| Crystal | Space group | Case | Theory | Remark | V/N [Å^3/atom] | lab value |
|---|---|---|---|---|---|---|
| InBPBi | Pmm2, no. 25 | - | MACE-MPA-0 (machine-learned potential) | doubtful: it relaxed to a cell whose proportions differ from the given one's by over 8% | 23.4 | - |
| NbMoAs4 | Cm | - | DFT-PBEsol | - | 17.5 | - |
| ZrSi<sub>2</sub>O<sub>6</sub> | C222, no. 21 | (100) biaxial strain, ε = -3% | rigid-ion Morse (force field) | - | 17.2 | - |
| RuPdNi2Ge4 | Pm | - | DFT-r2SCAN | - | 14.4 | - |
| Hf<sub>2</sub>ZrRuN<sub>4</sub> | Pmmm, no. 47 | (001) biaxial strain, ε = -1.6% | DFT-r2SCAN | - | 11.1 | - |
| arsenic triselenide (As<sub>2</sub>Se<sub>3</sub>) | C2/m, no. 12 | (100) biaxial strain, ε = +4.5% | DFT (LDA) | - | 23.5 | unstrained As2Se3 (C2/m): volume = 23.13 Å³/atom (diffraction) |
| Au<sub>2</sub>Ag<sub>3</sub>Cu<sub>3</sub> | P4mm, no. 99 | - | EAM (force field) | - | 15.2 | - |
| CsCl-type LaZn | Pm-3m, no. 221 | - | rSCAN | - | 26.4 | volume = 26.37 Å³/atom (diffraction) |